Simulation summary

ZnCd3Se4 [P-43m] was studied in DFT (LDA), where its ρ equals 5.823 g/cm³, its ⟨d_NN⟩ equals 2.492 Å, its lattice parameter a equals 5.895 Å and its average distance d_avg from Se to the 4 nearest atoms equals 2.555 Å.

Within PBE+D3(BJ), Bi4Se5S [Pm] is found to have a ρ of 7.542 g/cm³, a ⟨d_NN⟩ of 2.862 Å, a lattice parameter a of 7.140 Å, a lattice constant b of 4.124 Å, a unit cell dimension c of 9.733 Å and a β angle of the conventional unit cell of 104.0 deg.

Within DFT-PBEsol, monoclinic Al4AsGa2P2Sb3 [Pm, no. 6] is found to have a ρ of 4.177 g/cm³, a ⟨d_NN⟩ of 2.474 Å, a lattice parameter a of 7.134 Å, a lattice constant b of 4.123 Å, a unit cell dimension c of 10.13 Å and a β angle of the conventional unit cell of 90.01 deg.

Within DFT-PBEsol, tetragonal CaO6SrTi2 [I-42m, no. 121] is found to have a ρ of 4.634 g/cm³, a ⟨d_NN⟩ of 2.059 Å, a lattice parameter a of 5.413 Å, a unit cell dimension c of 7.814 Å, an average distance d_avg from Sr to the 12 nearest atoms of 2.737 Å and an average distance d_avg from Ca to the 12 nearest atoms of 2.730 Å.

tetragonal Cd2SeTe [P-4m2, no. 115] was studied in DFT (LDA), where its ρ equals 5.942 g/cm³, its ⟨d_NN⟩ equals 2.665 Å, its average distance d_avg from Te to the 4 nearest atoms equals 2.759 Å and its average distance d_avg from Se to the 4 nearest atoms equals 2.634 Å.

orthorhombic Cu3S2Se2Ta [Cmm2, no. 35] was studied in DFT-r2SCAN, where its ρ equals 5.667 g/cm³, its ⟨d_NN⟩ equals 2.351 Å, its lattice parameter a equals 7.772 Å, its lattice constant b equals 8.024 Å, its unit cell dimension c equals 5.579 Å and its average distance d_avg from S to the 4 nearest atoms equals 2.329 Å.

Ge2ScBiSeTe4 [Cm] was studied in DFT-PBEsol, where its ρ equals 6.301 g/cm³, its ⟨d_NN⟩ equals 2.791 Å, its lattice parameter a equals 13.20 Å, its lattice constant b equals 5.920 Å, its unit cell dimension c equals 9.324 Å and its β angle of the conventional unit cell equals 134.3 deg.

Within DFT-PBEsol, cubic Ga3InSb4 [P-43m, no. 215] is found to have a ρ of 5.616 g/cm³, a ⟨d_NN⟩ of 2.677 Å, a lattice parameter a of 6.213 Å, an average distance d_avg from In to the 4 nearest atoms of 2.775 Å and an average distance d_avg from Ga to the 4 nearest atoms of 2.663 Å.

Within DFT-PBEsol, cubic Pb4S3Se [Pm-3m, no. 221] is found to have a ρ of 7.870 g/cm³, a ⟨d_NN⟩ of 2.981 Å, a lattice parameter a of 5.961 Å, an average distance d_avg from S to the 6 nearest atoms of 2.981 Å and an average distance d_avg from Se to the 6 nearest atoms of 2.981 Å.

SiGe3O8 [C2] was studied in DFT-PBEsol, where its ρ equals 3.516 g/cm³, its ⟨d_NN⟩ equals 1.700 Å, its lattice parameter a equals 7.063 Å, its lattice constant b equals 7.056 Å, its unit cell dimension c equals 7.087 Å and its β angle of the conventional unit cell equals 90.03 deg.

Within DFT-PBE, monoclinic C2HfSn [Cm, no. 8] is found to have a ρ of 8.218 g/cm³, a ⟨d_NN⟩ of 2.185 Å, a lattice parameter a of 6.287 Å, a lattice constant b of 10.94 Å, a unit cell dimension c of 5.660 Å and a β angle of the conventional unit cell of 90.06 deg.

monoclinic Al2B3GaIn2P8 [Pm, no. 6] was studied in DFT-r2SCAN, where its ρ equals 3.651 g/cm³, its ⟨d_NN⟩ equals 2.177 Å, its lattice parameter a equals 7.309 Å, its lattice constant b equals 3.637 Å, its unit cell dimension c equals 11.44 Å and its β angle of the conventional unit cell equals 108.6 deg.

Within DFT-PBEsol, cubic Cl3IK4 [Pm-3m, no. 221] is found to have a ρ of 2.355 g/cm³, a ⟨d_NN⟩ of 3.250 Å, a lattice parameter a of 6.501 Å, an average distance d_avg from I to the 6 nearest atoms of 3.250 Å and an average distance d_avg from Cl to the 6 nearest atoms of 3.250 Å.

Within DFT-PBE, cubic BiCa6N2Sb [Fm-3m, no. 225] is found to have a ρ of 4.243 g/cm³, a ⟨d_NN⟩ of 2.650 Å, a lattice parameter a of 9.789 Å, an average distance d_avg from Bi to the 12 nearest atoms of 3.461 Å and an average distance d_avg from Sb to the 12 nearest atoms of 3.461 Å.

SiAs2O7 [P63/m] was studied in DFT-r2SCAN, where its ρ equals 3.738 g/cm³, its ⟨d_NN⟩ equals 1.691 Å, its lattice parameter a equals 4.851 Å, its unit cell dimension c equals 12.64 Å and its average distance d_avg from As to the 4 nearest atoms equals 1.686 Å.

Within DFT-PBEsol, monoclinic AlAs6Ga4In [Cm, no. 8] is found to have a ρ of 5.116 g/cm³, a ⟨d_NN⟩ of 2.461 Å, a lattice parameter a of 7.021 Å, a lattice constant b of 12.16 Å, a unit cell dimension c of 7.021 Å and a β angle of the conventional unit cell of 109.6 deg.

tetragonal GeMg2P4Si [I-4, no. 82] was studied in DFT-r2SCAN, where its ρ equals 2.654 g/cm³, its ⟨d_NN⟩ equals 2.332 Å, its lattice parameter a equals 5.735 Å, its unit cell dimension c equals 10.39 Å, its average distance d_avg from Si to the 4 nearest atoms equals 2.249 Å and its average distance d_avg from Ge to the 4 nearest atoms equals 2.332 Å.

Within DFT-PBEsol, rhombohedral AlGaLa2O6 [R-3, no. 148] is found to have a ρ of 6.950 g/cm³, a ⟨d_NN⟩ of 2.014 Å, a lattice parameter a of 5.439 Å, a unit cell dimension c of 13.16 Å, an average distance d_avg from Ga to the 6 nearest atoms of 1.973 Å and an average distance d_avg from Al to the 6 nearest atoms of 1.902 Å.

orthorhombic Au2Ni3Pd2Pt [Fmm2, no. 42] was studied in DFT-PBE, where its ρ equals 13.92 g/cm³, its ⟨d_NN⟩ equals 2.652 Å, its lattice parameter a equals 5.500 Å, its lattice constant b equals 8.929 Å, its unit cell dimension c equals 9.504 Å and its average distance d_avg from Pt to the 12 nearest atoms equals 2.761 Å.

monoclinic CdMg2O8Zn5 [Pm, no. 6] was studied in DFT-r2SCAN, where its ρ equals 5.174 g/cm³, its ⟨d_NN⟩ equals 1.977 Å, its lattice parameter a equals 5.668 Å, its lattice constant b equals 3.261 Å, its unit cell dimension c equals 10.86 Å and its β angle of the conventional unit cell equals 100.0 deg.

orthorhombic Cs2Se3 [Cmc2_1, no. 36] was studied in DFT-PBE, where its ρ equals 4.093 g/cm³, its ⟨d_NN⟩ equals 2.890 Å, its lattice parameter a equals 8.123 Å, its lattice constant b equals 11.79 Å, its unit cell dimension c equals 8.519 Å and its average distance between each Se atom and its closest neighbour equals 2.405 Å. Measurements on it find a = 8.015, b = 11.406, c = 8.282 Å (diffraction, on the paper's own axes).

cubic AuNb6Pt [Pm-3, no. 200] was studied in DFT-PBE, where its ρ equals 11.17 g/cm³, its ⟨d_NN⟩ equals 2.648 Å, its lattice parameter a equals 5.207 Å, its average distance d_avg from Au to the 12 nearest atoms equals 2.921 Å and its average distance d_avg from Pt to the 12 nearest atoms equals 2.901 Å.

Cu2Ti3CrS8 [R-3m] was studied in DFT-PBEsol, where its ρ equals 4.046 g/cm³, its ⟨d_NN⟩ equals 2.268 Å, its lattice parameter a equals 6.920 Å, its unit cell dimension c equals 17.20 Å, its average distance d_avg from Ti to the 6 nearest atoms equals 2.421 Å and its average distance d_avg from Cr to the 6 nearest atoms equals 2.382 Å.

Within DFT-PBE, monoclinic O5TaV [P2/m, no. 10] is found to have a ρ of 4.564 g/cm³, a ⟨d_NN⟩ of 1.794 Å, a lattice parameter a of 5.511 Å, a lattice constant b of 3.466 Å, a unit cell dimension c of 11.88 Å and a β angle of the conventional unit cell of 91.60 deg.

rhombohedral O4STe3Zr4 [R3, no. 146] was studied in DFT-PBE, where its ρ equals 6.446 g/cm³, its ⟨d_NN⟩ equals 2.349 Å, its lattice parameter a equals 8.469 Å, its unit cell dimension c equals 10.50 Å, its average distance d_avg from S to the 11 nearest atoms equals 3.055 Å and its average distance d_avg from Te to the 11 nearest atoms equals 3.140 Å.

trigonal CaCd4Sb4Sr [P-3m1, no. 164] was studied in DFT-PBEsol, where its ρ equals 6.137 g/cm³, its ⟨d_NN⟩ equals 2.946 Å, its lattice parameter a equals 4.674 Å, its unit cell dimension c equals 15.23 Å, its average distance d_avg from Sr to the 6 nearest atoms equals 3.321 Å and its average distance d_avg from Ca to the 6 nearest atoms equals 3.218 Å.

Within DFT-PBE, triclinic Hf2O8TiZr [P1, no. 1] is found to have a ρ of 7.516 g/cm³, a ⟨d_NN⟩ of 1.995 Å, a lattice parameter a of 5.095 Å, a lattice constant b of 5.102 Å, a unit cell dimension c of 5.361 Å and an average distance d_avg from Zr to the 7 nearest atoms of 2.185 Å.

MgZn3Cl8 [P1] was studied in DFT-r2SCAN, where its ρ equals 2.688 g/cm³, its ⟨d_NN⟩ equals 2.278 Å, its lattice parameter a equals 6.163 Å, its lattice constant b equals 6.466 Å, its unit cell dimension c equals 7.814 Å and its average distance d_avg from Zn to the 4 nearest atoms equals 2.275 Å.

Within DFT-PBE, Cs2CdHgCl6 [Fm-3m] is found to have a ρ of 4.255 g/cm³, a ⟨d_NN⟩ of 2.891 Å, a lattice parameter a of 10.73 Å, an average distance d_avg from Cd to the 6 nearest atoms of 2.659 Å and an average distance d_avg from Hg to the 6 nearest atoms of 2.706 Å.

Within DFT (LDA), tetragonal Bi2LaSe4Y [P4/mmm, no. 123] is found to have a ρ of 7.535 g/cm³, a ⟨d_NN⟩ of 2.967 Å, a lattice parameter a of 5.934 Å, a unit cell dimension c of 6.018 Å, an average distance d_avg from Y to the 6 nearest atoms of 2.981 Å and an average distance d_avg from Bi to the 6 nearest atoms of 2.981 Å.

Within DFT-r2SCAN, monoclinic CdO4Zn3 [Pm, no. 6] is found to have a ρ of 5.989 g/cm³, a ⟨d_NN⟩ of 1.994 Å, a lattice parameter a of 5.768 Å, a lattice constant b of 3.316 Å, a unit cell dimension c of 10.80 Å and a β angle of the conventional unit cell of 90.36 deg.

NiO [Fm-3m] was studied in DFT-PBEsol, where its ρ equals 7.144 g/cm³, its ⟨d_NN⟩ equals 2.055 Å and its average distance d_avg from Ni to the 6 nearest atoms equals 2.055 Å. Experimentally, it has a density of 6793 kg/m³, or 6.793 g/cm³ (NaCl type).